r²SCAN gives ScBN2 (C2/m, monoclinic) (-1% uniaxial strain along [100]) a volume per atom of 9 Å³ per atom.
PET-OMat-S (machine-learned potential) gives ZrFe6Ge4Si2 (P6/mmm, hexagonal) a formation energy from the elements of -0.4 eV atom⁻¹.
MACE-MPA-0 (machine-learned potential) predicts that YbFeIn2 (Cmcm) has a volume per atom of 23 Å³ per atom.
r²SCAN gives ordered CuSn0.5Si0.5Cl6 (P-1, triclinic) a formation energy from the elements of -0.9 eV atom⁻¹.
GAM gives Cs2SiH6 (Fm-3m, cubic) (-1% uniaxial strain along [001]) an electron effective mass m* of 0.45 m0.
HSE06+D3(BJ) predicts that HfZr2PtSe8 (P2/m, monoclinic) has a computed lowest direct band-gap energy E_dir of 1.147 eV.
SCAN+rVV10 gives AsS (P63/mmc, hexagonal) a formation energy from the elements of 0.2 eV atom⁻¹. As measured, AsS (realgar (α), P21/c) has a formation enthalpy of -36.4 kJ/mol (298 K).
PBEsol gives CaPbP2O8 (C2/c, monoclinic) (remark: doubtful) a refractive index at a wavelength of 589 nm of 2.261.
r²SCAN predicts that HfMoN2 (P-6m2, hexagonal) (at 4 GPa) has a volumetric strain of -1.342 %.
N12 gives Ru3Pt2PdNi6 (Pmm2, orthorhombic) (remark: doubtful: it includes the strain energy of another functional's geometry) a formation energy from the elements of 0.1 eV atom⁻¹.
LDA gives ordered Sn0.2Si0.8 (I-4m2, tetragonal) (on the lattice of GeSi4) an electronic DOS in a window of about ±0.2 eV centered on the Fermi energy of 0.030 states/eV per atom.
PET-MAD-S 1.6+D3(BJ) (machine-learned potential) predicts that ordered HgS0.5Te0.5 (I-42d, tetragonal) has a K0 of 49 GPa.
SevenNet-0 (machine-learned potential) predicts that Ni2CoGe (F-43m, cubic) has an elastic stiffness constant C11 of 172.0 GPa, an elastic stiffness constant C12 of 184.5 GPa and an elastic stiffness constant C44 of 92.63 GPa.
r²SCAN predicts that Pd6AuCu (P4/mmm) (+1.2% uniaxial strain along [001]) (remark: doubtful) has an electronic DOS in a window of about ±0.2 eV centered on the Fermi energy of 0.979 states/eV per atom.
TPSS gives Pb3SnS4 (Cmmm) a computed Eg of 0.0 eV.
r²SCAN gives Ca2MgO3 (Immm, orthorhombic) a formation energy from the elements of -3.0 eV atom⁻¹.
PBEsol gives ordered In0.6Ga0.4Sb (I-4m2, tetragonal) (+1.5% shear strain between [110] and [001]) a strain energy Es of 0.679 meV/atom and a shear stress of 0.451 GPa.
SevenNet-0 (machine-learned potential) predicts that LaHfSbO6 (P312, trigonal) has a volume per atom of 15 Å³ per atom.
rev-vdW-DF2 predicts that orthorhombic HgO (+1.5% uniaxial strain along [100]) has a volume per atom of 17 Å³ per atom. Experiment gives unstrained HgO (Pnma) a volume of 16.07 Å³/atom (diffraction).
r²SCAN gives Ca2FePbO6 (I4/m, tetragonal) (remark: not the ground state; doubtful) a formation energy from the elements of -2.0 eV atom⁻¹.
HSE06 predicts that Ca2In3MnS8 (R-3m, rhombohedral) has a magnetic moment per atom of 0.3 Bohr magnetons per atom.
HSE06+BSE gives beta-PbO (Pbcm, orthorhombic) (+0.8% uniaxial strain along [001]) a refractive index at 589 nm including excitonic effects of 2.836. Measurements on unstrained PbO (massicot, Pbcm) find a refractive index of 2.61 (at 589 nm).
r²SCAN gives VCr2Mn3 (P4/mmm, tetragonal) an a of 2.813 Å, a lattice parameter c of 8.434 Å, a ρ_calc of 7.954 g/cm^3, a mean distance to the closest neighbouring atom of 2.431 Å, a minimum first-shell distance around Mn of 2.425 Å and a longest Mn bond length in the first coordination shell of 2.455 Å.
HSE06 predicts that In2GaSb3 (C2/m) (C2/m order) has a computed Eg of 0.0 eV.